DFT results

Calculations on WIr3 (space group Pm-3m) with r²SCAN yield a V/N of 14 Å³/atom. Experiment gives WIr3 (P63/mmc) a volume of 14.35 Å³/atom (diffraction).
Calculations on Mg2SiO4 (space group Fd-3m) with HSE12 yield a calculated smallest valence-to-conduction band gap at the same k-point of 7.547 eV. Experimentally, Mg2SiO4 (forsterite, Pnma) has a band gap of 8.4 eV (single crystal).
With DFT-LDA, we obtain for Cu₂AgPt (space group P2/m) a ΔH_f of 0.0 eV atom⁻¹.
Calculations on NiHfTi (space group Fmmm) with GGA-PBEsol yield a V/N of 16 Å³/atom.
With r²SCAN, we obtain for Au₂NaKTe₂ (space group Amm2) a calculated VBM–CBM gap of 1.9 eV.
Calculations on Ca₃SrGe₄ (space group Cm) (-2% uniaxial strain along [100]) with r²SCAN yield a lattice constant a of 9.058 angstrom, a unit-cell parameter b of 8.137 angstrom, a cell parameter along the c axis of 5.964 angstrom, a volumetric mass density of 4.070 g/cc, a ⟨d_NN⟩ of 2.852 angstrom and a shortest Ge–neighbor distance in the first coordination shell of 2.585 angstrom.
With GGA-PBEsol, we obtain for Ti₂Ta₂CN (space group P3m1) a product of resistivity and electron mean free path along the c direction of 11.93 10⁻¹⁶ Ω m².
With PET-OMAD-S+D3(BJ) (machine-learned potential), we obtain for Ca₂SrNAs (space group P4/mmm) (remark: without LO-TO splitting) a maximum zone-center phonon frequency (no LO-TO splitting) of 361 cm^-1.
With r²SCAN, we obtain for RbAgAlF6 (space group C2) a volumetric mass density of 3.621 g/cc, a ⟨d_NN⟩ of 1.953 angstrom, a lattice constant a of 5.635 angstrom, a unit-cell parameter b of 9.282 angstrom, a cell parameter along the c axis of 5.863 angstrom and a lattice angle β of the conventional cell of 91.45 degrees.
Calculations on GaInZn₂Sr (space group I4mm) with r²SCAN yield a ΔH_f of -0.4 eV atom⁻¹.
Calculations on VCa₂AsO₇ (space group Cm) (+1% uniaxial strain along [100], other dimensions held) with HSE yield a calculated VBM–CBM gap of 5.3 eV.
Calculations on MnWV4 (space group I-4m2) with HSE yield a V/N of 14 Å³/atom.
With r²SCAN, we obtain for CdZn₃Pt₄Ba₄ (space group Imm2) a N(E) within ~0.4 eV of E_F of 0.432 states/eV per atom, a maximum phonon frequency at Γ (simulation cell) of 192.6 cm^-1 and a mixing energy relative to BaPtZn and BaPtCd in the P63/mmc structure of 4.538 meV per atom.
Calculations on Ir (-1.5% uniaxial strain along [111]) with r²SCAN yield a ρλ perpendicular to the c-axis of 3.679 10⁻¹⁶ Ω m², a product of resistivity and electron mean free path along the c direction of 3.814 10⁻¹⁶ Ω m², an energy difference ΔE with respect to the unstrained lattice of 6.518 meV per atom and a uniaxial stress (+ tensile, − compressive) of -10.08 GPa.
Calculations on SrO₂ (space group Cmcm) (+2.25% uniaxial strain along [001], other dimensions held) with HSE yield a calculated smallest valence-to-conduction band gap at the same k-point of 4.781 eV.
Calculations on MgSe (space group R3m) (+3% uniaxial strain along [1-100], other dimensions held) with revTPSS yield a calculated VBM–CBM gap of 2.7 eV. Experimentally, unstrained MgSe (zinc blende, F-43m) has a band gap of 4.05 eV (300 K).